Simulation summary

Fe4 Ge2 Yb1 [P4_2/mnm, No. 136], (001) surface, d_slab = 9.4 Å by PET-OMat-S (machine-learned potential) -> surface energy 1.85 J/m²
Ir1 Ni1 O4, film with its surfaces parallel to the (010) planes, t_film ≈ 12 Å, surface ∥ parent {110}_tet, S replacing the outermost O by HSE06 (remark: doubtful) -> work function 5.49 eV
chalcopyrite AgInS2 by M06-SX -> volume 24.6 Å³ per atom; vs observed: volume 24.16 Å³/atom (diffraction)
La3 Mg3 Pd1 Pt2 [P-62m, No. 189], (10-10) surface, d_slab = 6.6 Å by r²SCAN -> density of states within about 0.2 eV of the Fermi level 0.718 states/eV per atom
WAu4 [I4/m] by PBEsol -> volume 16.6 Å³ per atom
W3Si5C8 [Cm], neutral W vacancy (site 3 of 3), 32-atom cell, from the pure elements by optB86b-vdW (remark: doubtful: it includes the strain energy of another functional's geometry) -> formation energy 1.36 eV
Ca2 Pt1 Rh3 [R-3m, No. 166], calcium-site barium (Ba_Ca), substitution level 1/8 by optB88-vdW (remark: doubtful: it includes the strain energy of another functional's geometry) -> substitution energy 1.18 eV
AuGaS2 [R-3m], (11-20) surface, 7.2 Å film by optB86b-vdW -> calculated band gap 1.91 eV
Nb1 Ru4 Y3 [P4/mmm, No. 123] by HSE06 -> density of states within about 0.4 eV of the Fermi level 0.333 states/eV per atom
InGa3Al3N7 [R3m], neutral Ga vacancy (site 1 of 3), 42-atom cell, from the pure elements by SevenNet-l3i5+D3(BJ) (machine-learned potential) -> formation energy 7.39 eV
As1 La2 Pd1 [Cmcm, No. 63], (001) surface, d_slab = 4.4 Å by HSE06 -> calculated band gap 0.00 eV
CsAgF3 [Cmmm], neutral Cs vacancy, 30-atom cell by BLYP -> density of states within about 0.4 eV of the Fermi level 0.286 states/eV per atom
Mn2 Pt5 Zn1 [Pbam, No. 55], (100) surface, d_slab = 13.6 Å by HSE06 (remark: doubtful: it includes the strain energy of another functional's geometry) -> surface energy 2.02 J/m²
Ti4CrAlC2 [P-6m2] by r²SCAN -> transverse speed of sound in a polycrystal 4.721 km/s, elastic Debye temperature 647.7 K
Ag1 Al1 Ru1 Ti1 [I-4m2, No. 119] by r2SCAN+rVV10 -> density of states within about 0.2 eV of the Fermi level 0.652 states/eV per atom, mean Fermi velocity 3.592 10⁵ m/s
Al3 Cu2 Ni2 [I4mm, No. 107] by r²SCAN -> density of states within about 0.4 eV of the Fermi level 0.337 states/eV per atom
Ag1 Te2 Zn1 [I-42d, No. 122], (110) surface, d_slab = 4.4 Å by HSE06 (remark: doubtful: it includes the strain energy of another functional's geometry) -> surface energy 0.24 J/m²
Ag9 Cu2 Ti16 [C2/m, No. 12], pair in the close arrangement by EAM (force field) -> interaction energy of the pair (negative for attraction) 0.066 eV
Ge7 Sn1 [Pm, No. 6], germanium-site phosphorus (P_Ge) (site 14 of 14), dopant: P, 3.57% by vdW-DF2 -> density of states within about 0.4 eV of the Fermi level 0.152 states/eV per atom
NiAuSn4 [P21/c], (010) surface, 12.7 Å film by LDA -> calculated band gap 0.00 eV
Al3 Rh1 [P6_3/mmc, No. 194], (0001) surface, d_slab = 7.7 Å by r2SCAN+rVV10 (remark: doubtful: it includes the strain energy of another functional's geometry) -> surface energy 1.72 J/m²
Mo1 V3 [Fm-3m, No. 225] by HSE06 -> calculated band gap 0.00 eV
Pt1 S6 Sn2 [C2/m, No. 12], 2D sheet, thickness 1 layer by LDA -> ionization energy 6.53 eV
Al16 Ir7 Ti6 [Fm-3m, No. 225], titanium-site gold (Au_Ti), substitution level 1/6 by r²SCAN -> density of states within about 0.4 eV of the Fermi level 0.513 states/eV per atom